Q: What does HISS give for the Al4GaAsSb4 (11-20) surface (space group R3m, No. 160) (8.6 Å film)?
A: The ionization potential (IP) is 5.54 eV.

Q: What does DFT (r2SCAN) give for a Mo-for-As substitution (MoAs) in famatinite-type Cu3AsSe4 (1 in 4)?
A: The electronic density of states near the Fermi level (within about 0.4 eV) is 0.330 states/eV per atom.

Q: What does hybrid DFT (HSE06) give for the (110) face of PaO2 (protactinium(IV) oxide) (space group Fm-3m, No. 225) (5.7 Å film)?
A: The work function is 1.91 eV.

Q: What does hybrid DFT (HSE06) give for a neutral U monovacancy (VU) in UNaO4 (space group R-3m, No. 166) (24-atom cell)?
A: The total spin magnetic moment of the cell is 8 Bohr magnetons and the max. atomic spin moment ms is 0.841 Bohr magnetons.

Q: What does hybrid DFT (HSE06) give for a Ge-for-Si substitution (GeSi) in PdCoSi (space group P4/nmm, No. 129) (1 in 8) (remark: doubtful: it includes the strain energy of another functional's geometry)?
A: The substitution energy E_sub is 0.80 eV.

Q: What does DFT (r2SCAN) give for a neutral Zr monovacancy (VZr) (15-fold site) in PdZr2Ge2 (space group C2/m, No. 12) (30-atom cell, from the pure elements)?
A: The ΔEf is 3.50 eV.

Q: What does DFT (r2SCAN) give for AlPd3PtNi3 (space group C2/c, No. 15) (remark: doubtful)?
A: The electronic density of states near the Fermi level (within about 0.4 eV) is 0.750 states/eV per atom.

Q: What does hybrid DFT (HSE06) give for the Cu5Ni (11-20) surface (space group P-3m1, No. 164) (3.8 Å film) (remark: doubtful: it includes the strain energy of another functional's geometry)?
A: The surface energy σ is 1.51 J m⁻².

Task: estimate the TM result for the AlNiRhMn (110) surface (space group F-43m, No. 216) (6.2 Å film).
Answer: net magnetization 1.12 Bohr magnetons per atom

Q: What does DFT (PBEsol) give for the (001) surface of HfNb2Ge (space group Cmcm) (8.1 Å film)?
A: The electronic density of states near the Fermi level (within about 0.2 eV) is 0.929 states/eV per atom.

Q: What does hybrid DFT (HSE06) give for the Al2GaN3 (100) surface (space group C2/m, No. 12) (6.2 Å film)?
A: The theoretical electronic band gap is 2.84 eV.
In experiments on Al2GaN3 (alloy, P63mc), the band gap is 4.87 eV (film, optical transmittance and reflectance).

Q: What does SevenNet-0 (machine-learned potential) give for AuAg2 (space group Immm)?
A: The volume is 18.1 Å³/atom.

Task: estimate the PET-OMAD-S+D3(BJ) (machine-learned potential) result for a neutral S monovacancy (VS) (site 3 of 3) in Sn4S3Se4Te (space group Pm, No. 6) (24-atom cell, from the pure elements).
Answer: ΔEf 1.76 eV

Q: What does r2SCAN+SOC give for the In3Au2PtY3 (10-10) surface (space group P-62m, No. 189) (13.3 Å film) (remark: doubtful)?
A: The electronic density of states near the Fermi level (within about 0.2 eV) is 0.628 states/eV per atom.

Q: What does DFT (r2SCAN) give for a C-for-P substitution (CP) (site 1 of 3) in In8P3As2Sb3 (space group Cm, No. 8) (1 in 9)?
A: The unit-cell parameter a is 7.498 Å, the lattice parameter b is 4.335 Å, the c-axis length is 28.95 Å, the average distance from the impurity site to the 4 nearest atoms is 2.264 Å and the ΔV_atom/V_atom is -1.937 %.

Q: What does DFT (r2SCAN) give for a neutral P self-interstitial (P_{i}) in In3N2P (space group P1, No. 1) (24-atom cell, from the pure elements)?
A: The ΔEf is 2.42 eV.

Q: What does hybrid DFT (HSE06) give for a Pt-for-Ni substitution (PtNi) in NiNbHfGe2 (space group C2/m, No. 12) (1 in 6)?
A: The electronic density of states near the Fermi level (within about 0.4 eV) is 0.357 states/eV per atom.

Q: What does GAM give for a neutral C monovacancy (VC) (site 2 of 2) in Nb5C4N (space group R-3m, No. 166) (40-atom cell)?
A: The electronic density of states near the Fermi level (within about 0.4 eV) is 0.406 states/eV per atom.

Task: estimate the DFT (r2SCAN) result for In4Au4AgNi7 (space group P-43m, No. 215).
Answer: ΔEf -0.06 eV/atom

Task: estimate the DFT (r2SCAN) result for YLaC4 (space group P4/nmm, No. 129).
Answer: volume 15.6 Å³/atom

Task: estimate the r2SCAN+rVV10 result for a Mo-for-Cr substitution (MoCr) in CrScO4 (space group Cmcm, No. 63) (1 in 6).
Answer: electronic density of states near the Fermi level (within about 0.4 eV) 0.279 states/eV per atom, electron spin polarization in an energy window around EF 99.99 %, total spin magnetic moment of the cell 6 Bohr magnetons and max. atomic spin moment ms 1.162 Bohr magnetons

Task: estimate the DFT (PBEsol) result for a (010) slab of AgPd5Ca6 (about 15 Å thick ({110} on the underlying cubic axes), with Sr for the outermost Ca).
Answer: work function 2.39 eV

Q: What does DFT (LDA) give for the Cu4Ni2Sc (101) surface (space group I4/mmm, No. 139) (7.4 Å film)?
A: The electronic density of states near the Fermi level (within about 0.2 eV) is 0.688 states/eV per atom.

Task: estimate the HLE17 result for the (001) face of CsBH4 (cesium tetrahydridoborate) (space group F-43m, No. 216) (7.2 Å film).
Answer: ionization potential (IP) 8.08 eV